DFT results

r²SCAN gives In3Al2AsSb4 (space group C2) a cell volume per atom of 31.2 Å³/atom.
LDA predicts that Mg3Zn3SeTe5 (space group P3m1) has a cell volume per atom of 29.4 Å³/atom.
OFR2 gives Zr6CuSn (space group Pm-3) a cell volume per atom of 20.7 Å³/atom.
r²SCAN predicts that BaRuO3 (space group P6_3mc) (-1.5% (10-10) biaxial strain) has a cell volume per atom of 14.2 Å³/atom. Experiment gives unstrained BaRuO3 (R-3m) a volume of 13.78 Å³/atom (diffraction).
LDA gives MnMoIr6 (space group P-6m2) (spins parallel) a cell volume per atom of 13.6 Å³/atom.
GGA-PBEsol gives NpBr3 (space group P6_3/m) (+0.8% (0001) biaxial strain) a cell volume per atom of 28.8 Å³/atom. As measured, unstrained NpBr3 (P63/m) has a volume of 29.73 Å³/atom (diffraction).
r²SCAN gives MnRh2Ga (space group I4/mmm) a cell volume per atom of 13.7 Å³/atom.
MACE-MPA-0 (machine-learned potential) gives ordered CoZnSn0.5Si0.5 (space group Amm2) a cell volume per atom of 15.4 Å³/atom.
r²SCAN predicts that Ca2BiInS5 (space group Cmc21) (at 4 GPa) has a cell volume per atom of 22.1 Å³/atom.
MACE-MPA-0 (machine-learned potential) predicts that Mn5C3 (space group I4/mcm) (remark: doubtful: it relaxed to a cell whose proportions differ from the given one's by over 8%) has a cell volume per atom of 8.0 Å³/atom.
r²SCAN predicts that Ba3FeTa2O9 (space group P-3m1) (+1.5% biaxial strain in the (0001) plane) has a cell volume per atom of 13.9 Å³/atom.
HISS predicts that YC (space group Cmcm) has a cell volume per atom of 16.0 Å³/atom.
r²SCAN gives ScNiCr2O6 (space group R3) (-1.2% uniaxial strain along [11-20]) a cell volume per atom of 10.0 Å³/atom.
GGA-PBEsol gives TaPt3 (space group Pm-3m) a cell volume per atom of 15.4 Å³/atom. When TaPt3 (Pmmn) is measured, the volume is 15.39 Å³/atom (diffraction).
PET-OMat-S (machine-learned potential) predicts that Ta7V (space group Pmmm) (-0.8% (100) biaxial strain) has a cell volume per atom of 17.6 Å³/atom.
MACE-MPA-0 (machine-learned potential) gives Mn3Sb (space group Cmcm) a cell volume per atom of 14.6 Å³/atom.